low quartz (SiO₂), (0001) facet, d_slab = 9.1 Å / HSE06@PBE / valence band maximum below the vacuum level 9.75 eV [measured: SiO2 (amorphous): ionisation energy 9.4 eV]
O2 Sn1, (001)-oriented slab, approx. thickness 8 Å, Se instead of the outermost O / DFT-PBE / valence band maximum below the vacuum level 5.90 eV
C1 N1 Nb2 (#164), neutral niobium vacancy (V(Nb)), pure-element reservoirs, 36-atom supercell / DFT-PBEsol / formation energy 4.14 eV
InAl2P2As (Imm2) / PBE+D3(BJ) / computed minimum vertical band gap 1.240 eV
SnGeSb2 (R3m), (11-20) surface, 9.7 Å film / DFT-PBEsol / average nearest-neighbour interatomic distance 2.724 Å / film thickness measured between the outermost atomic centers 7.567 Å / smallest interatomic separation 2.668 Å
N2 Sc1 Y1 (#12), (010) facet, d_slab = 5.0 Å / DFT-PBEsol / surface energy σ 2.77 J m-2
CsCl-type LiHg (#221), neutral mercury vacancy (V(Hg)), in the lithium-rich limit, using a cell of 32 atoms / PET-OMAD-S (machine-learned potential) / formation energy 0.14 eV
NbMo, (010) film, about 9 Å thick ({110} on the underlying cubic axes), with Ta for the outermost Mo / DFT-PBEsol / computed band gap 0.00 eV
beta-SrSi2 (I41/amd) / MACE-MPA-0 (machine-learned potential) / volume 22.7 Å³ per atom [measured: volume 22.63 Å³/atom (diffraction)]
HfZrTaSe6, neutral Se vacancy (next to 2 Ta and 1 Zr) in a sheet, 27-atom cell / DFT-PBEsol / geometric thickness (center to center of the outermost atoms) 3.429 Å / average displacement of first-nearest-neighbor atoms away from the defect site 0.398 Å / max. displacement of host atoms 0.490 Å
alpha-ZrSi, (100) facet, d_slab = 13.9 Å / optB88-vdW / DOS within ~0.2 eV of EF 0.560 states/eV per atom
Ge3 S2 Sn2 Te3 (#8), (010) facet, d_slab = 8.3 Å / DFT-PBEsol / surface energy σ 0.30 J m-2